DFT results

In the lab, LiInS2 (Pna21) shows a band gap of 3.57 eV (orthorhombic, direct). When orthorhombic LiInS2 (on the r2SCAN structure) is calculated with an optimally tuned hybrid with spin-orbit coupling, the calculated direct band gap is 4.01 eV. Experimentally, TiS3 (P21/m) has a volume of 18.12 Å³/atom (293 K, diffraction). When TiS3 [P2_1/m, #11] is calculated with HSE06+D3, the average volume per atom is 17.3 Å^3/atom. We ran r2SCAN+rVV10 on α-Na2IrO3 and found that its cohesive energy per atom is 4.47 eV atom⁻¹. We ran PBEsol on K2CuGa3Se6 [C2/c, #15] and found that its formation enthalpy is -0.79 eV atom⁻¹. We ran HSEsol on tetragonal Na3SbS4 (remark: without LO-TO splitting) and found that its maximum zone-center phonon frequency (no LO-TO splitting) is 406 cm-1. Measurements on MgNb2O6 (Pbcn) find a = 14.188, b = 5.7, c = 5.033 Å (diffraction, on the paper's own axes). We ran r2SCANh on columbite MgNb2O6 and found that its a-axis lattice constant is 14.187 Å, its b is 5.696 Å and its cell parameter along the c axis is 5.015 Å. When orthorhombic YAlO3 is calculated with PBE+D3, the calculated band gap is 5.70 eV. We ran LDA on RbTiO(AsO4) [Pna2_1, #33] and found that its formation enthalpy is -2.43 eV atom⁻¹. When BiOI (P4/nmm) is measured, the volume is 24.34 Å³/atom (295 K, diffraction). We ran PBE+D3 on matlockite-type BiOI and found that its average volume per atom is 24.4 Å^3/atom. When L21 Ru2TiSi is calculated with r2SCAN-L, the average volume per atom is 13.4 Å^3/atom. In experiments on Na2Mg(CO3)2 (R-3), a = 4.946, c = 16.422 Å (diffraction). We ran MS2 on Na2Mg(CO3)2 [R-3, #148] and found that its a-axis lattice constant is 4.919 Å and its cell parameter along the c axis is 16.306 Å. Measurements on GdFeO3 (Pnma) find a highest zone-centre phonon of 640.5 cm⁻¹ (powder, 80 K, Raman). We ran PBE+D3 on orthorhombic GdFeO3 (remark: without LO-TO splitting) and found that its maximum zone-center phonon frequency (no LO-TO splitting) is 557 cm-1. We ran AM05 on LaRh [Cmcm, #63] and found that its a-axis lattice constant is 3.921 Å, its b is 11.225 Å and its cell parameter along the c axis is 4.110 Å. Experimentally, Sn3N4 (Fd-3m) has a = 9.037 Å (γ, spinel). When spinel Sn3N4 [Fd-3m, #227] is calculated with HSE06+D3, the a-axis lattice constant is 8.930 Å. As measured, Li2In2SiS6 (Cc) has a band gap of 3.61 eV (powder). When Li2In2SiS6 [Cc, #9] (on the r2SCAN structure) is calculated with G₀W₀@r2SCAN, the calculated direct band gap is 3.89 eV. Experimentally, Na2Ti2As2O (I4/mmm) has a = 4.081, c = 15.331 Å (anti-K2NiF4 type, 310 K, powder neutron diffraction). We ran MS2 on Na2Ti2As2O [I4/mmm, #139] and found that its a-axis lattice constant is 4.055 Å and its cell parameter along the c axis is 15.167 Å.